{"compound": "Ti₂VMo₂", "space_group": "R3̄m, no. 166", "system": "at 2 GPa", "method": "HSE06", "calculated band gap [eV]": 0.00}
{"compound": "CaSnBr₄", "space_group": "C2/m, no. 12", "method": "TASK", "calculated band gap [eV]": 3.75}
{"compound": "VBr₃", "space_group": "C2/m, no. 12", "system": "treated as non-magnetic", "method": "r²SCAN", "calculated band gap [eV]": 0.00}
{"compound": "Ba4Pt2AuZn", "space_group": "P-6m2", "system": "+0.8% biaxial strain in the (11-20) plane", "method": "WC", "calculated band gap [eV]": 0.00}
{"compound": "CsTlAg₂Br₄", "space_group": "I222, no. 23", "method": "HSE06", "remark": "doubtful: this method may have relaxed the cell to another structure than the given one", "calculated band gap [eV]": 3.73}
{"compound": "AuNiSn", "space_group": "P6̄2m, no. 189", "system": "under biaxial strain of +0.8% in the (112̄0) plane", "method": "HSE06", "calculated band gap [eV]": 0.00}
{"compound": "SiCl₃", "space_group": "R3̄, no. 148", "method": "PBEsol+D3", "calculated band gap [eV]": 4.79}
{"compound": "NbMnNiAl", "space_group": "F4̄3m, no. 216", "method": "HSE06", "calculated band gap [eV]": 0.00}
{"compound": "CB₄Cl₆O", "space_group": "R3m, no. 160", "system": "at 1.5 GPa", "method": "HSE06+D3", "calculated band gap [eV]": 5.32}
{"compound": "monoclinic Cu₂GeS₃", "method": "HSE06", "calculated band gap [eV]": 1.25, "experiment": "band gap 1.59 eV (exciton photoluminescence)"}
{"compound": "Ca2BO3F", "space_group": "R-3c", "method": "HSE06", "calculated band gap [eV]": 5.10}
{"compound": "Ge₂SnSiO₈", "space_group": "Pmmm, no. 47", "system": "+1% [001] uniaxial strain", "method": "evGW0@PBEsol", "calculated band gap [eV]": 4.00}